## LaZnAl (space group Imm2)
DFT-PBEsol results
V/N: 22 Å^3/atom

## MgPt<sub>3</sub>O<sub>8</sub> (space group R-3m), Pt<sub>Mg</sub><sup>×</sup> center, 48-atom host supercell, chemical potentials taken from the elemental phases
r2SCAN+D3(BJ)-ATM results
ΔE<sub>f</sub>: 3.4 eV

## tetragonal BaTiO<sub>3</sub> (space group P4mm), Lu<sub>Ba</sub> center, substitution level 1/8
r2SCAN+rVV10 results
remark: doubtful: it includes the strain energy of another functional's geometry
energy of substitution: 0.3 eV

## Li2In2SiS6 (space group Cc), neutral Li-on-Si antisite, 44-atom cell
DFT-HSE06 results
computed largest spacing between adjacent energy levels near the Fermi level: 1.573 eV
computed E<sub>gap</sub> (HOMO-LUMO): 1.270 eV
net spin magnetization integrated over the cell: 1 μB
maximum local spin moment: 0.259 μB
lab value: undoped Li2In2SiS6 (Cc): band gap 3.61 eV (powder)

## LiUO<sub>3</sub> (space group R3c), Pb<sub>Li</sub> center, substitution level 1/8
DFT-PBEsol results
computed largest spacing between adjacent energy levels near the Fermi level: 0.241 eV
computed E<sub>gap</sub> (HOMO-LUMO): 0.000 eV

## TaMoCo<sub>3</sub>Al<sub>7</sub> (space group P1), Pb<sub>Al</sub> center (next to 10 Al, 1 Mo and 1 Ta), substitution level 1/21
DFT-r2SCAN results
energy of substitution: 2.0 eV

## GaSb (space group R-3m), (0001) surface, 14.2 Å film
HSE12s results
average DOS within approximately ±0.2 eV of the Fermi level: 0.523 states/eV per atom

## B-type Sc2O3 (space group C2/m), Pb substituting for Sc (site 3 of 3), 1 in 12
DFT-PBEsol results
remark: doubtful
computed largest spacing between adjacent energy levels near the Fermi level: 1.514 eV
lab value: undoped Sc2O3 (Ia-3): band gap 6.3 eV